DFT results

Task: estimate the r2SCAN result for lucabindiite (KAs4O6Cl) (remark: doubtful).
Answer: conduction-band effective mass 0.40 m_0

Q: What does GW (G₀W₀@PBE) give for half-Heusler TiCoSb (at 2 GPa)?
A: The theoretical smallest valence-to-conduction band gap at the same k-point is 1.923 eV.

Task: estimate the PBEsol result for Si2GeSn in #25 (+1.5% biaxial strain in the (001) plane).
Answer: VRH shear modulus G 43.36 GPa, E_VRH 106.5 GPa, energy difference ΔE with respect to the unstrained lattice 3.744 meV atom⁻¹, ⟨σ_∥⟩ (tension positive) 1.689 GPa, polycrystalline Poisson's ratio ν (Hill average) 0.228 and longitudinal wave velocity of the polycrystalline aggregate 5.388 km/s

Task: estimate the r²SCAN+SOC result for MoCu in #123.
Answer: atomic volume 13.6 Å^3/atom

Task: estimate the SCAN result for fluorite-type BaCl2.
Answer: directionally averaged hole effective mass (harmonic mean) 1.241 m_0

Task: estimate the optB86b-vdW result for alpha-B (-3% biaxial strain in the (0001) plane, other dimensions held) (remark: doubtful).
Answer: conduction-band effective mass 1.02 m_0
As measured, unstrained B (β-rhombohedral, R-3m) has an electron mass of 4.5 m_e.

Task: estimate the GFN1-xTB (tight binding) result for zincblende BP in #216 (-0.75% biaxial strain in the (110) plane).
Answer: directionally averaged hole effective mass (harmonic mean) 0.240 m_0, energy difference ΔE with respect to the unstrained lattice 1.675 meV atom⁻¹ and ⟨σ_∥⟩ (tension positive) -3.054 GPa

Task: estimate the PBEsol result for SrPd in #63.
Answer: E_f -0.54 eV per atom

Task: estimate the PBEsol result for MgCdSe2 in P3m1.
Answer: VRH shear modulus G 14.60 GPa, E_VRH 39.89 GPa, elastic stiffness constant C11 70.86 GPa, elastic stiffness constant C12 42.82 GPa and elastic stiffness constant C13 36.39 GPa

Task: estimate the PBEsol result for chalcopyrite CuInTe2 (remark: doubtful: differences from other cells or methods may come from unequal k-meshes, smearings or other settings).
Answer: average linear CTE at 300 K 7.721 10⁻⁶/K and Grüneisen parameter at 300 K 0.871
Experiment gives it a linear thermal expansion coefficient of 7.1 10⁻⁶/K.

Task: estimate the PBEsol result for pyrite FeS2 in #205 (remark: doubtful: the gap is so narrow that the bands may be inverted).
Answer: directionally averaged hole effective mass (harmonic mean) 1.671 m_0

Task: estimate the PET-MAD-S 1.6 (machine-learned potential) result for VWN in #129.
Answer: VRH shear modulus G 115.5 GPa, E_VRH 303.7 GPa, elastic stiffness constant C11 447.7 GPa, elastic stiffness constant C12 270.4 GPa, elastic stiffness constant C13 145.8 GPa and elastic stiffness constant C33 451.7 GPa

Q: What does PET-OMat-S (machine-learned potential) give for YLiGe in #186 (remark: without LO-TO splitting)?
A: The maximum zone-center phonon frequency (no LO-TO splitting) is 449 cm-1.

Q: What does PBEsol give for zincite (ZnO) (at 4 GPa)?
A: The conduction-band effective mass is 0.14 m_0.
In the lab, ZnO (P63mc) at ambient pressure shows an electron mass of 0.28 m_e (density-of-states).

Task: estimate the PET-OMat-S (machine-learned potential) result for Ni3C in #182.
Answer: atomic volume 9.8 Å^3/atom

Task: estimate the r2SCAN result for Mo2TaC2N in #164.
Answer: E_f -0.28 eV per atom

Q: What does PBEsol give for C54 TiSi2 (-0.75% uniaxial strain along [010])?
A: The atomic volume is 13.7 Å^3/atom.
Measurements on unstrained TiSi2 (Fddd) find a volume of 14.14 Å³/atom (diffraction).

Q: What does rSCAN give for LuTiRu2 in #225?
A: The mean density of states in a window of roughly ±0.4 eV centred on E_F is 0.494 states/eV per atom.

Task: estimate the PBE result for CaF2-type CoSi2 (at 8 GPa).
Answer: mean density of states in a window of roughly ±0.2 eV centred on E_F 0.338 states/eV per atom and avg. Fermi velocity v_F 7.470 10⁵ m/s

Task: estimate the PET-OMat-S (machine-learned potential) result for alpha-LiAlO2 in R-3m (-3% uniaxial strain along [0001]).
Answer: energy difference ΔE with respect to the unstrained lattice 5.848 meV atom⁻¹ and applied uniaxial stress (σ > 0 for tension) -7.847 GPa

Task: estimate the r2SCAN result for L12 TaCo3 in Pm-3m (+1% uniaxial strain along [001]).
Answer: (ρλ)_ab 10.91 10⁻¹⁶ Ω m², ρλ product along [001] 10.70 10⁻¹⁶ Ω m², energy difference ΔE with respect to the unstrained lattice 1.118 meV atom⁻¹ and applied uniaxial stress (σ > 0 for tension) 3.062 GPa

Task: estimate the HSE06@PBE result for wurtzite GaN in P63mc.
Answer: theoretical band gap 3.21 eV
In the lab, it shows a band gap of 3.4 eV (wurtzite, optical).

Task: estimate the SCAN result for GeSi3 in P3m1 (-1.5% uniaxial strain along [0001]).
Answer: directionally averaged hole effective mass (harmonic mean) 0.219 m_0, energy difference ΔE with respect to the unstrained lattice 3.122 meV atom⁻¹ and applied uniaxial stress (σ > 0 for tension) -3.216 GPa

Task: estimate the r2SCAN result for WSiC2 in #156.
Answer: atomic volume 11.6 Å^3/atom